Calculated properties

| Formula | Symmetry | System | Theory | Result | experimental value |
|---|---|---|---|---|---|
| β-HgS | - | - | DFT-HSE06 | calculated minimum vertical band gap 0.433 eV | HgS (F-43m): optical gap 0.54 eV (film, absorption edge from transmission and reflection) |
| cristobalite-type BO4P | - | (100)-plane biaxial strain: +3% | optB88-vdW | strain energy per atom 11.99 meV per atom; mean in-plane stress σ∥ (positive = tensile) 6.057 GPa | - |
| B2CoW2 | Immm, #71 | - | PET-OMat-S (machine-learned potential) | mean atomic volume 10.3 Å3/atom | volume 10.26 Å³/atom (diffraction) |
| 1T-LiS2Ti | - | - | DFT-PBE | density of states within about 0.2 eV of the Fermi energy 0.492 states/eV per atom; mean Fermi velocity ⟨vF⟩ 3.848 10⁵ m/s | - |
| epsilon-H2Zr | - | pressurized to 4 GPa | DFT-PBEsol | density of states within about 0.2 eV of the Fermi energy 0.179 states/eV per atom; mean Fermi velocity ⟨vF⟩ 4.781 10⁵ m/s; polarization-averaged intraband plasma energy 3.822 eV; in-plane Drude plasma frequency 3.770 eV; c-axis unscreened plasma energy 3.925 eV; (ρλ)_avg over directions 19.41 10⁻¹⁶ Ω m² | - |
| Cd3Pd2 | P-3m1, #164 | - | DFT (LDA) | mean atomic volume 18.3 Å3/atom | - |
| LiNa2 | I4/mcm, #140 | - | SevenNet-0 (machine-learned potential) | formation energy from the elements 0.05 eV per atom | - |
| CNNaO | R3m, #160 | (0001)-plane biaxial strain: +1% | DFT-r2SCAN | mean atomic volume 14.0 Å3/atom | unstrained CNNaO (R3m): volume 13.93 Å³/atom (diffraction) |
| cubic Li3Sb | - | under uniaxial strain of -2.25% in the [111] direction | DFT-r2SCAN | mean atomic volume 17.0 Å3/atom | unstrained Li3Sb (Fm-3m): volume 17.64 Å³/atom (diffraction) |
| ordered Ga0.5Al0.5Sb | P-4m2, #115 | - | DFT-r2SCAN | CBM effective mass 0.08 m_e | - |
| PbPd3 | Pm-3m, #221 | - | DFT (LDA) | mean atomic volume 16.0 Å3/atom | volume 16.16 Å³/atom (diffraction) |
| ordered Si0.5Ge0.5 | P-6m2, #187 | - | DFT-HSE06 | calculated energy band gap 1.00 eV | Si0.5Ge0.5 (alloy, amorphous): optical gap 1.43 eV (film, hydrogenated a-Si,Ge:H, about 50 at.% Ge, magnetron sputtered, Tauc plot) |